Simulation summary

## Ni2TiIn in Fm-3m
revPBE results
average volume per atom: 14.7 Å³/atom

## trigonal lithium hexafluorozirconate
rVV10 results
average volume per atom: 11.2 Å³/atom
expt.: volume = 11.12 Å³/atom (diffraction)

## α-germanium telluride in R3m, #160
r²SCAN0 results
average volume per atom: 28.1 Å³/atom
expt.: GeTe (Fm-3m): volume = 27.16 Å³/atom (diffraction)

## MAX-phase GaNTi₂
r²SCAN+D3 results
average volume per atom: 12.7 Å³/atom

## cubic niobium nitride
BEEF-vdW results
average volume per atom: 10.9 Å³/atom
expt.: volume = 10.50 Å³/atom (diffraction)

## GaY in Cmcm, #63
vdW-DF3-opt2 results
average volume per atom: 23.5 Å³/atom
expt.: volume = 23.79 Å³/atom (diffraction)

## orthorhombic B₃Ni₄
r²SCANh results
average volume per atom: 8.1 Å³/atom
expt.: volume = 8.36 Å³/atom (diffraction)

## B1 sodium bromide
vdW-DF-cx results
average volume per atom: 26.8 Å³/atom
expt.: volume = 26.64 Å³/atom (diffraction)